DFT results

compound & symmetry & case & functional & remark & result & lab value \\
\hline
C$_{16}$H$_4$Br$_4$N$_4$ & P-1 & (100) plane strained biaxially by +3.6%, remaining dimensions unchanged & rVV10 & - & E$_{strained}$ − E$_{unstrained}$ 4.322 meV atom⁻¹; average in-plane stress (σ$_{xx}$ + σ$_{yy}$)/2 (tensile > 0) 1.144 GPa & - \\
manganese mononitride & I4/mmm & (001) biaxial strain, ε = +1% & DFT (r2SCAN) & - & net spin moment 0.0 μ_B/atom & - \\
ScMnCl$_5$ & C2/c & - & DFT-PBEsol & doubtful & m$_e$* 1.87 mₑ & - \\
aluminum antimonide & P6$_3$/mmc & - & DFT (r2SCAN) & - & heat of formation 0.0 eV/atom & AlSb (F-43m): formation enthalpy = -50.4 kJ/mol, or -0.2612 eV/atom (298 K, tabulated standard enthalpy) \\
Co$_6$PdGe$_4$ & P3m1 & - & hybrid DFT (HSE06) & - & calculated bandgap energy 0.0 eV & - \\
Pb3S2Te & P-3m1 & P-3m1 order with 17% unlike pairs & B1WC & - & calculated bandgap energy 0.9 eV & - \\
K$_4$AuCuAsP & Cm & - & hybrid DFT (HSE06) & - & calculated minimum direct band gap 1.829 eV; directional harmonic mean hole mass ⟨1/m$_h$*⟩⁻¹ 1.482 mₑ & - \\
KMoOsO$_6$ & P312 & with the lattice vectors of KCrOsO$_6$ & DFT (LDA) & - & net spin moment 0.3 μ_B/atom & - \\
Pd5Mn2Sb & I4/mmm & - & DFT (r2SCAN) & - & net spin moment 0.0 μ_B/atom & - \\
Mg$_2$Zn$_2$SeTe$_3$ & P3m1 & - & DFT (r2SCAN) & - & directional harmonic mean hole mass ⟨1/m$_h$*⟩⁻¹ 0.370 mₑ & - \\
HfSn$_3$SSe$_7$ & P3m1 & - & rVV10 & - & heat of formation -0.6 eV/atom & - \\
Cs$_2$PbZn$_2$S$_4$ & C2/m & (001) biaxial strain, ε = +0.8% & DFT-PBEsol & - & m$_e$* 0.47 mₑ & - \\
Pd$_2$Rh$_2$Cu & Cmcm & - & SevenNet-0 (machine-learned potential) & - & bulk modulus B$_0$ 190 GPa & - \\
FePtCu$_2$ & I-4m2 & - & MACE-MPA-0 (machine-learned potential) & - & volume 13 Å3/atom & - \\
C12H16CdN2O8 & C2/m & at 1.5 GPa & HSE06+D3(BJ) & - & calculated bandgap energy 4.8 eV & - \\
Hf2Nb2B3 & C2/m & - & RPA@r2SCAN & - & heat of formation -0.4 eV/atom & - \\
ZnTaNi$_2$ & P4/mmm & - & PET-OMat-S (machine-learned potential) & - & elastic stiffness c44 106.2 GPa; ν (Hill average) 0.331; speed of sound (longitudinal, polycrystalline) 4.735 km/s; polycrystalline shear wave velocity 2.380 km/s; θ$_D$ from elastic constants 336.2 K & - \\
Mg4In4Ga & Cm & - & DFT-PBEsol & - & heat of formation -0.1 eV/atom & - \\
NpAl$_2$ & Fd-3m & - & hybrid DFT (HSE06) & - & calculated bandgap energy 0.0 eV & band gap = 0 eV (MgCu2 type, metallic, no gap) \\
Hf2InO & P63/mmc & - & hybrid DFT (HSE06) & doubtful: it includes the strain energy of another functional's geometry & heat of formation -1.3 eV/atom & - \\
CoN & P-6m2 & - & WC & doubtful: it includes the strain energy of another functional's geometry & heat of formation 0.5 eV/atom & - \\
Bi2RuScO6 & P4/mmm & - & MACE-MPA-0 (machine-learned potential) & without LO-TO splitting & top zone-centre optical mode 727 1/cm & - \\
PtCoCu$_6$ & P4/mmm & - & DFT-PBEsol & - & net spin moment 0.2 μ_B/atom & - \\
YTaGe & P4/nmm & - & MACE-MPA-0 (machine-learned potential) & - & Hill-averaged shear modulus G$_H$ 51.41 GPa; Hill Young's modulus E$_H$ 133.2 GPa; elastic stiffness c11 160.3 GPa; elastic stiffness c12 128.7 GPa; elastic stiffness c13 59.12 GPa; elastic stiffness c33 170.1 GPa & - \\
CoPtBr6 & C2/m & spins alternating (110) planes & hybrid DFT (HSE06) & - & calculated bandgap energy 2.2 eV & - \\
TiTaFeCo & F-43m & (001) biaxial strain, ε = -1% & mBEEF & - & volume 13 Å3/atom & - \\
Nb$_{11}$W & Immm & - & DFT (r2SCAN) & - & cell parameter a 4.642 Å; b 9.303 Å; c-axis lattice parameter 9.898 Å; D$_{calc}$ 9.369 g/cm³; mean nearest-neighbor separation 2.821 Å; minimum first-shell coordination distance d$_{min}$ of W 2.805 Å & - \\
Pd$_{10}$InHgSe$_2$ & I4/mmm & (001) biaxial strain, ε = +1% & DFT (r2SCAN) & - & N(E) within ~0.4 eV of E$_F$ 0.349 states/eV per atom & - \\
CoPt & P-3m1 & (0001) biaxial strain, ε = +1% & MS0 & - & net spin moment 1.1 μ_B/atom & unstrained CoPt (L1_0, P4/mmm): saturation moment per atom = 0.95 μB (sample only partially ordered, neutron diffraction) \\
In$_5$Au$_2$SnSb & Imm2 & - & DFT (r2SCAN) & - & heat of formation -0.1 eV/atom & - \\
Ba$_2$GeSe$_4$ & P2$_1$/m & - & DFT (r2SCAN) & - & cell parameter a 7.100 Å; b 7.140 Å; c-axis lattice parameter 9.200 Å; D$_{calc}$ 4.989 g/cm³; mean nearest-neighbor separation 2.618 Å; β (conventional cell) 108.8 ° & a = 6.996, b = 7.094, c = 9.174 Å (diffraction structure determination, on the paper's own axes) \\
TiW$_2$Mn & P4/nmm & - & MGGAC & - & N(E) within ~0.2 eV of E$_F$ 0.517 states/eV per atom & - \\